First-principles data

Formula & Space group & Case & measured & Functional & Remark & Average volume per atom [Å^3/atom] \\
\hline
Al2 In1 Pt9 & P-3m1 & - & - & SCAN+rVV10 & - & 14.6 \\
La2 Ni1 Sb1 & Amm2 & - & - & LDA & - & 25.5 \\
Ag3 Li1 S4 Ti1 & P-43m & - & - & SevenNet-0+D3(BJ) (machine-learned potential) & - & 22.5 \\
As2 Ga4 In1 Sb3 & R3m & -0.75% uniaxial strain along [0001] & - & PBEsol & - & 27.2 \\
Ca1 Cl4 Cs1 Rb1 & I4mm & - & - & PET-MAD-S 1.6 (machine-learned potential) & - & 34.6 \\
Ag2 Ge1 & P-1 & - & - & r2SCAN & - & 17.6 \\
indium orthoniobate & F-43m & - & InNbO4 (P2/c): volume 11.96 Å³/atom (diffraction) & r2SCAN & - & 29.4 \\
Au1 Hf1 In1 Pd1 & Imm2 & - & - & r2SCAN+SOC & - & 18.2 \\
palladium & - & +1.6% uniaxial strain along [111] & unstrained Pd (Fm-3m): volume 14.75 Å³/atom (diffraction) & optB88-vdW & - & 15.3 \\
Cu1 Ni1 Sn2 & P-3m1 & - & - & r2SCAN+rVV10 & - & 17.5 \\
Fe5 Ni1 & P4/mmm & +3% uniaxial strain along [001] & - & HSE06 & not the ground state & 12.5 \\
N2 Sn1 Sr1 & I-42d & - & - & PBEsol+D3(BJ)-ATM & - & 16.2 \\